Calculated properties

HSE06 run on magnesium selenate in Pmn21 finished: mean electron mass = 0.48 m_e
OFR2 run on ZrW2Mo2C5 in P3m1, on the lattice of TaW2Mo2C5 finished: density of states within about 0.2 eV of the Fermi level = 0.368 states/eV per atom
HSE06 run on barium dititanate in C2 finished: volume = 12.7 Å³/atom; vs expt.: volume 12.70 Å³/atom (293 K, diffraction)
PBEsol run on Nb3Al5 in Fmm2 finished: lowest optical phonon at the zone centre (negative if imaginary) = 63.28 cm⁻¹, electron-phonon coupling constant λ = 0.981, electrons' mean free path at 300 K = 1.585 nm
PET-OMat-S (machine-learned potential) run on TaNb3C2P2 in P3m1 finished: lowest optical phonon at the zone centre (negative if imaginary) = 104.0 cm⁻¹
r²SCAN run on Co4N in Pm-3m finished: lattice constant a = 3.704 Å, density = 8.159 g/cm³, mean distance to the nearest neighbour = 2.006 Å; vs expt.: a = 3.738 Å
r²SCAN run on cobalt mononitride in F-43m finished: volume = 9.4 Å³/atom
EAM (force field) run on Ta4NiCo intermetallic in I422, +0.5% uniaxial strain along [001] finished: volume = 15.6 Å³/atom